ordered Hf0.75Zr0.25Co [R-3m, no. 166]; r²SCAN; bulk elastic modulus 147 GPa
Y2NiIrB2N2 [P-4m2]; r²SCAN; bulk elastic modulus 210 GPa
Tm2Fe2Si2C [C2/m, no. 12]; r²SCAN; bulk elastic modulus 114 GPa
Ta3O2 [Aem2, no. 39]; r²SCAN; bulk elastic modulus 203 GPa
skutterudite PrRu4P12; r²SCAN; bulk elastic modulus 174 GPa; vs experiment: bulk modulus 207 GPa (filled skutterudite)
La2Cu4Ga3Sn [P-4m2]; r²SCAN; bulk elastic modulus 91 GPa
diindium triselenide [I41md, no. 109]; r2SCAN+rVV10; bulk elastic modulus 19 GPa; vs experiment: In2Se3 (beta' (monoclinic, layered), C2/m): bulk modulus 41.7 GPa (powder, synchrotron XRD in diamond anvil cell)
Sr2GaSn2 [C2/m, no. 12]; r²SCAN; bulk elastic modulus 38 GPa
PtAs [P-3m1, no. 164]; r²SCAN; bulk elastic modulus 132 GPa
LaCu4Ge2 [Cmmm, no. 65]; r²SCAN; bulk elastic modulus 107 GPa
Mn2Nb2O7 [C2/m, no. 12]; r2SCAN+U; bulk elastic modulus 104 GPa
ordered TaGa1.5Al0.5 [C2/m, no. 12]; r²SCAN; bulk elastic modulus 129 GPa
titanium(IV) oxysulfate [C2/c, no. 15]; r²SCAN; bulk elastic modulus 72 GPa
Ba2Pd7ZnP3 [I-4m2, no. 119]; r²SCAN; bulk elastic modulus 100 GPa
zinc tantalate [P321, no. 150]; r²SCAN; bulk elastic modulus 219 GPa
EuNiIn4 [Cmcm, no. 63]; r²SCAN; bulk elastic modulus 62 GPa